Calculated properties

Compound	Symmetry	System	Functional	Remark	Result	observed
Cd3Pb2S4Se	Imm2	biaxial ε∥ = +1.5%, (001) plane	rev-vdW-DF2	-	calculated energy gap 0.97 eV	-
MgHg2Te3	P3m1	-	PBEsol	-	atomic volume 34.2 Å³ per atom	-
GaMo4Se8	F-43m	biaxial ε∥ = -1.2%, (110) plane	MACE-MPA-0 (machine-learned potential)	-	atomic volume 20.7 Å³ per atom	unstrained GaMo4Se8 (F-43m): volume = 20.42 Å³/atom (300 K, diffraction)
NbS2Cl2	C2/m	-2.4% axial strain in the [100] direction	GW (G0W0 from PBE)	-	calculated energy gap 2.56 eV	unstrained NbS2Cl2 (C2/m): band gap = 1.89 eV (single crystal, 298 K, indirect, optical absorption)
Ga4PAs3	Amm2	+2.4% axial strain in the [100] direction	SevenNet-l3i5 (machine-learned potential)	-	strain energy per atom 3.483 meV per atom; stress along the uniaxial loading direction (positive for tension) 2.041 GPa	-
Sn4ZnCdO10	Amm2	biaxial ε∥ = +2%, (010) plane	LDA	-	strain energy per atom 7.837 meV per atom; average in-plane normal stress (+ tensile, − compressive) 4.654 GPa	-
stishovite (SiO2)	P42/mnm	+3% uniaxial strain along [100], other dimensions held	PBEsol	-	strain energy per atom 8.361 meV per atom; stress along the uniaxial loading direction (positive for tension) 11.69 GPa	-
In2Zn3S6	P3m1	biaxial ε∥ = +3.6%, (0001) plane	PBE+D3	-	calculated energy gap 0.51 eV	unstrained In2Zn3S6 (P3m1): band gap = 2.8 eV (optical absorption)
AlZr4HfN6	Pm	-	MACE-MPA-0 (machine-learned potential)	-	bulk modulus B0 241 GPa	-
hexagonal tantalum disilicide	-	ε_biax = -2.25% in the (11-20) plane, all other strains zero	MACE-MPA-0 (machine-learned potential)	-	strain energy per atom 32.91 meV per atom; average in-plane normal stress (+ tensile, − compressive) -17.25 GPa	-
Sn2Si3Ge5	I-4m2	-	SCAN	-	calculated Eg (direct) 0.297 eV	-
ilmenite-type zinc metagermanate	R-3	-	PBE	-	lattice parameter along the a axis 5.042 Å; c-axis length 14.06 Å; theoretical density 5.989 g cm⁻³; average nearest-neighbor distance ⟨dNN⟩ 1.928 Å; shortest Zn–X distance (X in the first shell) 2.018 Å; longest Zn–neighbour distance in the first coordination sphere 2.018 Å	a = 4.957, c = 13.86 Å (ilmenite type, high-pressure phase)
Zn2La	Imma	biaxial ε∥ = -0.8%, (001) plane	AM05	-	calculated energy gap 0.00 eV	-
Sc2O2Se	I4/mmm	-	LDA	-	C33 200.8 GPa; C44 11.17 GPa	-
HfSiC2	P63mc	biaxial ε∥ = -2.25%, (0001) plane	PBEsol	-	strain energy per atom 12.20 meV per atom; average in-plane normal stress (+ tensile, − compressive) -6.843 GPa	-
cubic perovskite rubidium magnesium fluoride	Pm-3m	-	PET-OMAD-S (machine-learned potential)	-	atomic volume 13.4 Å³ per atom	-
SrNbO3	Imma	-	r2SCAN	doubtful: it includes the strain energy of another functional's geometry	formation energy per atom -3.15 eV/atom	-
hafnium nitride	P63/mmc	-	MACE-MPA-0 (machine-learned potential)	-	atomic volume 12.0 Å³ per atom	HfN (Fm-3m): volume = 11.53 Å³/atom (diffraction)
AlInCo4Ru2	R-3m	lattice parameters set to Fe2Co4InAl values	LDA	-	calculated energy gap 0.00 eV	-
SnSi11	Cm	-0.75% axial strain in the [001] direction	LDA	doubtful	me* 0.27 mₑ	-
Al2AgTa	I4/mmm	-	PET-OMat-S (machine-learned potential)	-	C44 34.94 GPa; polycrystalline Poisson's ratio ν (Hill average) 0.339; longitudinal wave speed cL in a polycrystal 4.619 km/s; isotropic aggregate VS 2.281 km/s; elastic Debye temperature θD 297.6 K	-
TiGeSiO6	P2	biaxial ε∥ = -2%, (001) plane	rigid-ion Morse (force field)	-	strain energy per atom 6.182 meV per atom; average in-plane normal stress (+ tensile, − compressive) -2.972 GPa	-
graphite (carbon)	P63/mmc	-	r²SCAN+rVV10	-	atomic volume 8.7 Å³ per atom	volume = 8.82 Å³/atom (diffraction)
MoVP2	P-6m2	-	MACE-MPA-0 (machine-learned potential)	-	bulk modulus B0 161 GPa	-